Simulation summary

tetragonal O6 Pb1 Sr1 Ti2 (P4/mmm, #123) by MS2 -> calculated band gap 2.30 eV [measured: Pb0.5Sr0.5TiO3 (alloy): optical gap = 3.55 eV (film)]
hexagonal Ni1 Se2 Ta1 Te2 (P-6m2, #187) by rVV10 -> calculated band gap 0.00 eV
hexagonal ordered Ge1.5Si1.5N4 (P-6, #174) by LAK -> average electron effective mass 0.36 m0
10H-SiC (P3m1), -2% uniaxial strain along [0001] by HSE06@PBE -> calculated smallest direct gap 4.182 eV [measured: unstrained SiC (3C, F-43m): smallest direct gap = 6.0 eV (298 K)]
monoclinic S4 Ta1 W1 (P2/m, #10) by PBE+D3(BJ) -> formation energy -0.90 eV per atom
tetragonal In1 N4 Sc2 Y1 (P4mm, #99) by PBE -> formation energy -1.26 eV per atom
Pb2ZrSnO6 (Fm-3m) by PBEsol -> calculated band gap 2.45 eV
hexagonal As1 Cu1 F3 Li4 (P6/mmm, #191), at p = 4.5 GPa by PBE -> density of states within about 0.2 eV of the Fermi energy 0.429 states/eV per atom
PbSb2S2Te2 (R-3m) by rVV10 -> density 6.090 g cm⁻³, average nearest-neighbour interatomic distance 3.002 angstrom, lattice parameter a 4.248 angstrom, c 40.30 angstrom, ⟨d_NN⟩ (Sb site, 6-fold coordination) 3.006 angstrom
trigonal Cd1 Pb4 Sn1 Te6 (P-3m1, #164) by r2SCAN+SOC (remark: doubtful: it includes the strain energy of another functional's geometry) -> formation energy -0.38 eV per atom
tetragonal Nb1 O4 Zr1 (P4/mmm, #123), +3.6% [110] uniaxial strain, lateral dimensions fixed by TPSS -> density of states within about 0.2 eV of the Fermi energy 0.730 states/eV per atom
Hf5N5O2 (C2/m) by r²SCAN -> shortest Hf–neighbor distance in the first coordination shell 2.101 angstrom, longest Hf bond length in the first coordination shell 2.379 angstrom
monoclinic Ge1 Mg2 N4 Si1 (Pc, #7), +2% [100] uniaxial strain, lateral dimensions fixed by LDA -> average nearest-neighbour interatomic distance 1.857 angstrom, shortest Si–neighbor distance in the first coordination shell 1.749 angstrom, longest Si bond length in the first coordination shell 1.770 angstrom
Ti4Co7Ge3Si3 (R3m), at 2 GPa by r²SCAN -> density of states within about 0.4 eV of the Fermi energy 0.713 states/eV per atom
hexagonal Re1 Se8 W3 (P-6m2, #187), at p = 1.5 GPa by PBE+D3(BJ) -> calculated band gap 0.00 eV
orthorhombic Ge2 N2 O1 (Cmc21, #36), +2.4% [001] uniaxial strain, lateral dimensions fixed by PBE+D3 (remark: doubtful) -> directionally averaged hole effective mass (harmonic mean) 1.491 m0
Rh2O3(II)-type Al2O3 by MACE-MPA-0 (machine-learned potential) -> isotropic shear modulus μ (Hill approximation) 147.9 GPa, VRH Young's modulus 367.1 GPa [measured: Al2O3 (R-3c): Young's modulus = 379 GPa (FP alumina fibre); Al2O3 (phase not stated): shear modulus = 148.2 GPa]
hexagonal Mo1 Se1 Te1 (P-6m2, #187) by rev-vdW-DF2 -> minimum optical phonon frequency ω_min at the Γ point (imaginary modes negative) 26.54 cm^-1
monoclinic O5 P1 Ta1 (C2/c, #15), in the unit cell of VPO5 by HSE06 -> calculated band gap 5.59 eV
triclinic Al1 Ga2 In1 N6 Y2 (P1, #1), +1.6% (001) biaxial strain, out-of-plane dimension fixed by PBE -> average electron effective mass 0.34 m0
RuCoAl (I4mm) by PET-OMat-S (machine-learned potential) -> bulk modulus B 180 GPa
monoclinic Au5 Cu3 Sn8 (C2/m, #12) by MACE-MPA-0 (machine-learned potential) -> V/N 22.1 Å^3/atom
MoTe2, sheet by r2SCAN+rVV10 -> conduction band minimum below the vacuum level 3.91 eV
cubic Pt3 V1 (Pm-3m, #221), (111) plane strained biaxially by -1.5% by r²SCAN -> magnetic moment per atom 0.34 Bohr magnetons per atom [measured: unstrained Pt3 V1 (Pm-3m): saturation moment per atom = 0.025 μB (4.2 K, high-field magnetization to 150 kOe)]